{"compound": "C6H14N2", "space_group": "P2_1/c", "system": "+2.25% biaxial strain in the (001) plane, other dimensions held", "method": "HSE06+D3", "electron band mass [mₑ]": 1.32}
{"compound": "Fe3Pt4Cu", "space_group": "P4/mmm", "method": "DFT-PBEsol", "volume per atom [Å^3/atom]": 13}
{"compound": "Mn3Ag4In", "space_group": "I4/mmm", "method": "DFT-PBEsol", "remark": "not the ground state", "volume per atom [Å^3/atom]": 16}
{"compound": "NbSn2S3Se3", "space_group": "R3", "system": "at 2 GPa", "method": "rev-vdW-DF2", "remark": "doubtful: the average over energy may be far from the value at the Fermi level itself, and can even change the other way", "mean density of states in a window of roughly ±0.2 eV centred on E_F [states/eV per atom]": 0.247}
{"compound": "Pt2Ga2Sn", "space_group": "P-3m1", "method": "hybrid DFT (HSE06)", "min. optical phonon freq. at Γ (imag. as negative) [cm^-1]": 52.38}
{"compound": "ordered YAs0.25P0.5Sb0.25", "space_group": "Cmmm", "method": "MACE-MPA-0 (machine-learned potential)", "volume per atom [Å^3/atom]": 25}
{"compound": "strontium zinc tungstate", "space_group": "I4/m", "method": "GAM", "energy at which optical absorption first reaches 10 per micrometre [eV]": 3.503, "power reflection coefficient at 589 nm [%]": 17.05, "RI at 589 nm": 2.406, "extinction coefficient k at 589 nm": 0.000, "RI at 193 nm": 1.998, "extinction coefficient k at 193 nm": 0.850}
{"compound": "Sc4ZrHg", "space_group": "P4/mmm", "method": "PET-OMat-S (machine-learned potential)", "min. optical phonon freq. at Γ (imag. as negative) [cm^-1]": 57.08}
{"compound": "HfPd4Al3", "space_group": "R-3m", "system": "-3% biaxial strain in the (0001) plane, other dimensions held", "method": "DFT-PBEsol", "mean density of states in a window of roughly ±0.2 eV centred on E_F [states/eV per atom]": 0.488, "strain-induced change in total energy [meV per atom]": 35.14, "average in-plane stress (tensile positive) [GPa]": -13.31}
{"compound": "ordered Hg0.2Cd0.8S0.6Se0.4", "space_group": "Imm2", "method": "DFT-PBEsol", "hole conductivity effective mass (directional harmonic mean) [mₑ]": 0.142}
{"compound": "ordered Cd0.75Hg0.25S", "space_group": "Amm2", "system": "-0.75% biaxial strain in the (010) plane", "method": "HSE06+BSE", "median photon energy of the optical transitions [eV]": 4.632}
{"compound": "ZnY2Pd3", "space_group": "P4/mmm", "method": "DFT (r2SCAN)", "mass density [g/cm³]": 8.208}
{"compound": "Cu3AgPb2Te6", "space_group": "P1", "method": "OFR2", "calculated VBM–CBM gap [eV]": 0.0}
{"compound": "VHf2NbO8", "space_group": "Cmm2", "method": "DFT-PBEsol", "volume per atom [Å^3/atom]": 12}
{"compound": "K6H2ClF3", "space_group": "Cm", "method": "WC", "remark": "doubtful: it includes the strain energy of another functional's geometry", "heat of formation [eV atom⁻¹]": -1.7}
{"compound": "ordered CuInTe1.5S0.5", "space_group": "C2", "system": "+0.8% uniaxial strain along [001]", "method": "DFT (r2SCAN)", "calculated VBM–CBM gap [eV]": 0.4}
{"compound": "ordered PbNb0.5Ta0.5O3", "space_group": "P4/mmm", "system": "at 4 GPa", "method": "rSCAN", "calculated VBM–CBM gap [eV]": 0.0}
{"compound": "CaNiF5", "space_group": "Immm", "method": "SevenNet-0 (machine-learned potential)", "remark": "doubtful: it relaxed to a cell whose proportions differ from the given one's by over 8%", "volume per atom [Å^3/atom]": 15}
{"compound": "Y4IrTe3", "space_group": "Cmmm", "system": "Imma order", "method": "optB88-vdW", "remark": "doubtful: it includes the strain energy of another functional's geometry", "relative energy vs. Cmmm ordering [meV per atom]": -0.032}
{"compound": "La2Cu6Ga", "space_group": "P-3m1", "method": "PET-MAD-S 1.6 (machine-learned potential)", "min. optical phonon freq. at Γ (imag. as negative) [cm^-1]": 54.80}
{"compound": "dicobalt carbide", "space_group": "Pnnm", "lab value": "a = 4.465 Å (powder, on the paper's own axes), density = 7.76 g/cm³", "method": "DFT-PBEsol", "lattice parameter a [Å]": 4.296, "cell length b [Å]": 4.317, "unit-cell parameter c [Å]": 2.843, "mass density [g/cm³]": 8.179, "nearest-neighbor distance averaged over all atoms [Å]": 1.878}
{"compound": "gamma-copper(I) bromide", "lab value": "bulk modulus = 36.6 GPa (powder, high-pressure neutron diffraction)", "method": "DFT (r2SCAN)", "bulk modulus B [GPa]": 50}
{"compound": "Rb2Sn2AsBi", "space_group": "P3m1", "system": "on the lattice of Rb2Sn2SbBi", "method": "DFT (r2SCAN)", "elastic constant C33 [GPa]": 28.07, "elastic constant C44 [GPa]": 11.56, "Poisson's ratio (Voigt–Reuss–Hill average)": 0.224, "longitudinal wave velocity of the polycrystalline aggregate [km s⁻¹]": 2.608, "transverse sound velocity v_t of the polycrystalline aggregate [km s⁻¹]": 1.556, "Debye temperature Θ_D from the average sound velocity [K]": 149.7}
{"compound": "BeAg2SiS4", "space_group": "P1", "method": "MS1", "remark": "doubtful: it includes the strain energy of another functional's geometry", "heat of formation [eV atom⁻¹]": -0.5}